BiIn4La3O12 [Pm, #6] / GGA-PBEsol / CBM effective mass: 1.17 m_0
Ge2Pt [Fm-3m, #225] / r2SCAN+SOC / volume: 18.1 Å3/atom; vs measured: Ge2Pt (Pnnm): volume 17.39 Å³/atom (diffraction)
CdHg11S12 [Pm, #6] / Stillinger-Weber (force field) / S-wave velocity of the polycrystalline material: 1.848 km s⁻¹ / θD from the mean sound velocity: 210.8 K
Ag3Mg4Pd2 [P-3m1, #164] / HSE (remark: doubtful: it includes the strain energy of another functional's geometry) / formation enthalpy: -0.46 eV/atom